Computed values

KAg2 (P63/mmc), (10-10) surface, 5.0 Å film by r2SCAN (remark: doubtful) -> density of states within about 0.2 eV of the Fermi level 0.310 states/eV per atom
Ni<sub>7</sub>W (P-6m2), neutral vacancy on the nickel sublattice (site 3 of 3), supercell of 24 atoms, under tungsten-rich conditions by r2SCAN+SOC (remark: doubtful: it includes the strain energy of another functional's geometry) -> formation energy 1.80 eV
La2ZnGa3Al4 (P-4m2) by r2SCAN+SOC -> density of states within about 0.4 eV of the Fermi level 0.371 states/eV per atom
(11-20)-oriented BrHSSr surface (P6<sub>3</sub>mc), 9.3 Å thick film by r2SCAN -> distance between the film's outermost nuclei 7.531 Å, shortest distance between two atoms 1.342 Å
monoclinic Al₂Te₂ClBr (Cm), Vac_Cl×, 36-atom cell, from the pure elements by r2SCAN+D3(BJ) -> formation energy 3.69 eV
GeN<sub>2</sub>Zn (R3m), neutral vacancy on the germanium sublattice, relative to the pure elements, supercell of 28 atoms by PBEsol -> formation energy 4.76 eV
VGa2O4 (Imma), Mo substituting for V, 1 in 4 by r2SCAN -> lattice constant a 5.761 Å, lattice constant b 6.070 Å, lattice constant c 8.520 Å, mean distance from the doped site to its 6 nearest neighbours 2.122 Å, change in volume per atom 2.199 %
Sr2PbO4-type Cd<sub>2</sub>O<sub>4</sub>Sn by HSE06 -> lattice constant a 5.568 Å, lattice constant b 9.969 Å, lattice constant c 3.194 Å, density 7.634 g/cm³, mean distance to the nearest neighbour 2.123 Å, mean distance from Cd to its 6 nearest neighbours 2.345 Å; vs experimental value: a = 5.546, b = 9.888, c = 3.193 Å (diffraction, on the paper's own axes)